Computed values

crystal	space group	system	functional	remark	result	measured
LiLa2AsO6	R-3, #148	(11-20)-oriented surface	r2SCAN	-	E_surf 1.11 J m-2	-
Nb49Ge23	Pm, #6	-	r2SCAN	-	formation energy -0.46 eV per atom	-
Hg2Mo3IBr7	P-1, #2	-	r2SCAN+rVV10	-	formation energy -0.62 eV per atom	-
InAl2P3	Cmc21, #36	-	the Wannier-Mott model (on r2SCAN's masses and permittivity)	by the Wannier-Mott model	calculated Eb of the optical-gap exciton 0.03 eV	-
Hf3Pb2C2	C2/m	-	r2SCAN	-	bulk modulus B0 82 GPa	-
PmAlO3	P63/mmc, #194	-	HSE06	4f levels left out	calculated minimum direct energy gap 5.29 eV	-
SrLaRu2O6	Pmn21	-	r2SCAN	-	mean atomic volume 12.3 Å³/atom	-
Dy2NiSn6	Cmmm	-	r2SCAN	4f moments left out	net magnetic moment μ 0.00 μB/atom	-
Hg3Cd8MoTe8Se4	Cm	(101) surface	r2SCAN+rVV10	perhaps lowered by a distortion	E_surf 0.37 J m-2	-
Ca5La6PdGa18O6S36	P1, #1	-	HSE06	-	calculated band gap with SOC 2.29 eV; calculated density 3.81 g/cc; energy relative to the most stable decomposition products 22 meV/atom	-
MgAg6Al2	Immm, #71	-	r2SCAN	-	formation energy -0.08 eV per atom	-
CaCuSF	P4/nmm	-	r2SCAN	-	formation energy -2.29 eV per atom	-
Ho2Ni2Al	Immm	(001) surface	RPBE	-	E_ads(N) from RPBE -1.04 eV	-
YMg3N3	P63/mmc, #194	(10-11)-oriented surface	r2SCAN	may be polar	E_surf 1.79 J m-2	-
Cu3As	I-43d	-	r2SCAN	-	mean atomic volume 13.7 Å³/atom	volume 13.91 Å³/atom (diffraction)
MnFe2Ge3	Cmmm, #65	-	r2SCAN	-	mean atomic volume 14.7 Å³/atom	-
W5ReSi12	Cmmm, #65	-	r2SCAN	-	formation energy -0.30 eV per atom	-
Ca2Pt8P	Amm2, #38	-	r2SCAN	another defect is cheaper	minimum site-exchange energy of two unlike atoms 3.24 eV	-
La2MoO6	I41/acd, #142	-	r2SCAN	-	shear modulus 48 GPa; modulus of elasticity 125 GPa	-
Na2BiCu4O8	P2/c, #13	-	r2SCAN	-	bulk modulus B0 67 GPa	-
VNiB3	Cmcm, #63	-	PBEsol	-	mean atomic volume 7.8 Å³/atom	-
Ac3Ta3N8	P4/mbm, #127	-	HSE06	-	calculated energy gap 0.00 eV	-
CuAl2O4 (copper(II) aluminate)	I41/amd, #141	-	r2SCAN+U+rVV10	-	calculated density 4.64 g/cc; energy relative to the most stable decomposition products 46 meV/atom	CuAl2O4 (Fd-3m): density 4532 kg/m³ (293 K)
NaBTeO5	Pna21, #33	(001)-oriented surface	r2SCAN	-	E_surf 0.86 J m-2	-